Calculated properties

Q: What does r2SCAN+U give for CaMnO2 [I41/amd]?
A: The ΔH_f is -2.6 eV per atom.

Q: What does r2SCAN give for beta-sodium disulfide?
A: The ΔH_f is -1.0 eV per atom.
Experiment gives Na2S2 (P63/mmc) a formation enthalpy of -398 kJ/mol (powder, 298.15 K, experimental value quoted from the National Bureau of Standards tables).

Q: What does PBE give for Ta5CoGe2 [I4/mcm]?
A: The ΔH_f is -0.3 eV per atom.

Q: What does r2SCAN give for AgTaS3 [C2/m]?
A: The ΔH_f is -0.7 eV per atom.

Q: What does HSEsol give for SrIF [Pnma]?
A: The ΔH_f is -3.0 eV per atom.

Q: What does r2SCAN+U give for FeClF2 [I41/amd]?
A: The ΔH_f is -2.1 eV per atom.

Task: estimate the r2SCAN result for LaNiH7 [P63/mmc].
Answer: ΔH_f -0.2 eV per atom

Task: estimate the rev-vdW-DF2 result for BaPbO2 [Pmn21].
Answer: ΔH_f -1.9 eV per atom

Q: What does r2SCANh give for Ag2TeS3 [Cc]?
A: The ΔH_f is -0.1 eV per atom.

Q: What does r2SCAN give for Mg2IrH6 [Fm-3m]?
A: The ΔH_f is -0.3 eV per atom.

Task: estimate the PBE result for Ru7B3 [P63mc].
Answer: ΔH_f -0.1 eV per atom

Q: What does PBEsol give for PaPtTl [F-43m]?
A: The ΔH_f is -0.4 eV per atom.

Task: estimate the r2SCAN result for MgIn2SnSb4 [I-42m].
Answer: ΔH_f -0.2 eV per atom

Q: What does r2SCAN give for Co4Be [P-3m1]?
A: The ΔH_f is 0.0 eV per atom.

Task: estimate the r2SCAN result for strontium nitride fluoride (Sr2NF) [Fd-3m].
Answer: ΔH_f -2.1 eV per atom

Q: What does r2SCAN give for Rb2SF6 [C2/m]?
A: The ΔH_f is -2.3 eV per atom.

Task: estimate the r2SCAN+rVV10 result for BaSiP2 [C2/c].
Answer: ΔH_f -0.8 eV per atom

Q: What does r2SCAN+rVV10 give for PbPdCl6 [R-3m]?
A: The ΔH_f is -0.9 eV per atom.

Q: What does HSEsol give for Na2CdGeSe4 [I-4]?
A: The ΔH_f is -0.8 eV per atom.

Task: estimate the r2SCAN result for K2SiP2 [Ibam].
Answer: ΔH_f -0.6 eV per atom

Q: What does r2SCAN+rVV10 give for Na2MgSnSe4 [C2/c]?
A: The ΔH_f is -1.1 eV per atom.

Task: estimate the r2SCAN+rVV10 result for SrLa2Se4 [I-42d].
Answer: ΔH_f -2.4 eV per atom

Task: estimate the r2SCAN result for MgInGaTe4 [I-4].
Answer: ΔH_f -0.6 eV per atom

Task: estimate the r2SCAN+rVV10 result for BaGe2Te2 [P-3m1].
Answer: ΔH_f -0.6 eV per atom

Q: What does PBE give for UB6 [Pm-3m]?
A: The ΔH_f is -0.3 eV per atom.

Q: What does r2SCAN give for CaZnIn [P-62m]?
A: The ΔH_f is -0.4 eV per atom.

Task: estimate the r2SCAN+rVV10 result for Ti3N3IBr2 [Pmmn].
Answer: ΔH_f -1.6 eV per atom

Task: estimate the r2SCAN+rVV10 result for LiVO3 [C2/c].
Answer: ΔH_f -2.5 eV per atom

Q: What does PBE give for CsTbSe2 [P63/mmc]?
A: The ΔH_f is -1.7 eV per atom.

Task: estimate the r2SCAN result for Cs6BiTeF [F-43m].
Answer: ΔH_f -1.2 eV per atom

Task: estimate the PBE result for SmMgZn4 [F-43m].
Answer: ΔH_f -0.2 eV per atom

Q: What does r2SCAN+U give for NaV4O8 [P21/c]?
A: The ΔH_f is -2.4 eV per atom.